Task: estimate the HSE06, corrected for spin-orbit coupling result for fluorite-type HgF2.
Answer: calculated least direct gap 2.48 eV

Q: What does CAM-B3LYP give for B1 Li1 O3 Sr1 in P21/c (on the r2SCAN structure)?
A: The calculated least direct gap is 9.74 eV.

Task: estimate the r2SCAN meta-GGA result for antifluorite Na2Se.
Answer: calculated least direct gap 2.67 eV

Q: What does HSE06 hybrid DFT give for As1 Se3 Tl3 in R3m?
A: The calculated least direct gap is 1.43 eV.
Experiment gives As1 Se3 Tl3 (R3m) a band gap of 1.3 eV.

Q: What does r²SCANh give for Ba(IO3)2·H2O in C2/c?
A: The calculated least direct gap is 5.17 eV.

Task: estimate the QSGW result for strontiofluorite (SrF2) (on the r2SCAN structure).
Answer: calculated least direct gap 13.51 eV

Task: estimate the G0W0 from HSE06 result for M'-YTaO4 (on the r2SCAN structure).
Answer: calculated least direct gap 7.12 eV
Experimentally, YTaO4 (C2/c) has a band gap of 5.0 eV (transmittance).

Q: What does B3LYP give for orthorhombic CsPbBr3?
A: The calculated least direct gap is 3.30 eV.

Q: What does r²SCANh give for α-CsCl in Pm-3m (on the r2SCAN+rVV10 structure)?
A: The calculated least direct gap is 6.60 eV.
In experiments on CsCl (Pm-3m), the band gap is 8.3 eV.

Task: estimate the an optimally tuned hybrid with spin-orbit coupling result for cotunnite-type PbBr2 in Pnma (on the r2SCAN+rVV10 structure).
Answer: calculated least direct gap 4.15 eV
As measured, it has an optical gap of 3.97 eV (8 K, polarized reflectance).

Q: What does HISS give for argyrodite Ag8GeS6 (on the r2SCAN structure)?
A: The calculated least direct gap is 2.02 eV.
In the lab, Ag8GeS6 (Pna21) shows a band gap of 1.39 eV (single crystal, photocurrent quantum yield spectra).

Task: estimate the evGW0 result for CsCl-type CsBr in Pm-3m (on the r2SCAN+rVV10 structure).
Answer: calculated least direct gap 7.68 eV
Measurements on CsBr (Pm-3m) find a band gap of 7.3 eV.

Task: estimate the HISS result for monoclinic GeP in C2/m (on the r2SCAN+rVV10 structure).
Answer: calculated least direct gap 1.62 eV
Experimentally, it has a band gap of 0.9 eV.

Q: What does G0W0 from r²SCAN give for F2 S3 Sn1 Sr2 in Pnma (on the r2SCAN structure)?
A: The calculated least direct gap is 3.97 eV.

Task: estimate the OFR2 result for rock-salt SrSe in Fm-3m.
Answer: calculated least direct gap 2.93 eV
Measurements on it find a smallest direct gap of 4.47 eV (NaCl structure, 2 K, at X).

Task: estimate the PBE0 result for NbI5 in P-1 (on the r2SCAN+rVV10 structure).
Answer: calculated least direct gap 2.06 eV

Task: estimate the G0W0 from PBE result for alpha-Zn3P2 in P42/nmc (on the r2SCAN structure).
Answer: calculated least direct gap 0.99 eV
In the lab, Zn3P2 (P42/nmc) shows a band gap of 1.5 eV.

Task: estimate the HSE06 hybrid DFT result for As2 O5 in P212121.
Answer: calculated least direct gap 3.72 eV

Q: What does optB88-vdW give for Li2SO4·H2O in P21?
A: The calculated least direct gap is 5.77 eV.

Q: What does G0W0 from r²SCAN, plus r²SCAN's shift by spin-orbit coupling give for Ga5 O12 Y3 in Ia-3d (on the r2SCAN structure)?
A: The calculated least direct gap is 6.03 eV.
In the lab, it shows a band gap of 6.6 eV (garnet, 298 K).

Task: estimate the HSE06+D3 result for skutterudite CeOs4P12.
Answer: calculated least direct gap 0.40 eV
When CeOs4P12 (Im-3) is measured, the optical gap is 0.3 eV (filled skutterudite, optical).

Task: estimate the B3LYP result for Cd1 Ce1 Cs1 Se3 in Cmcm (on the r2SCAN+rVV10 structure).
Answer: calculated least direct gap 3.45 eV
When Cd1 Ce1 Cs1 Se3 (Cmcm) is measured, the band gap is 2.4 eV (orthorhombic).

Q: What does HSEsol give for defect chalcopyrite CdGa2S4?
A: The calculated least direct gap is 3.30 eV.
Measurements on it find a smallest direct gap of 3.25 eV (thiogallate, 300 K, forbidden transition, optical).

Q: What does r²SCANh give for α-NaVO3?
A: The calculated least direct gap is 4.62 eV.
In the lab, it shows a band gap of 3.1 eV (powder, 295 K, diffuse reflectance).

Q: What does r²SCAN0 give for rock-salt BaO in Fm-3m (on the r2SCAN structure)?
A: The calculated least direct gap is 4.27 eV.
When BaO (Fm-3m) is measured, the smallest direct gap is 3.98 eV (NaCl type, single crystal, 2 K, direct gap at X point).

Task: estimate the r²SCANh result for rhombohedral GaF3.
Answer: calculated least direct gap 7.50 eV
When it is measured, the band gap is 9.8 eV.

Q: What does HSE06 hybrid DFT give for phase II CsNO3?
A: The calculated least direct gap is 5.57 eV.

Task: estimate the vdW-DF3-opt2 result for NaH3Se2O6 in P21/c.
Answer: calculated least direct gap 4.25 eV
In the lab, NaH3Se2O6 (P21/c) shows an optical gap of 4.95 eV (α, single crystal, 293 K, optical absorption edge).

Q: What does HSEsol give for NbS2Cl2 in C2/m?
A: The calculated least direct gap is 2.52 eV.

Q: What does r²SCAN0 give for Li2 Se4 Sn1 Zn1 in Pc?
A: The calculated least direct gap is 3.60 eV.
Experiment gives it a band gap of 2.0 eV (powder, diffuse reflectance).

Task: estimate the HSE06 hybrid DFT result for cubic spinel CdIn2O4.
Answer: calculated least direct gap 2.62 eV

Task: estimate the an optimally tuned hybrid with spin-orbit coupling result for SbSBr in Pnma (on the r2SCAN+rVV10 structure).
Answer: calculated least direct gap 2.60 eV
As measured, it has a band gap of 2.22 eV (SbSI type).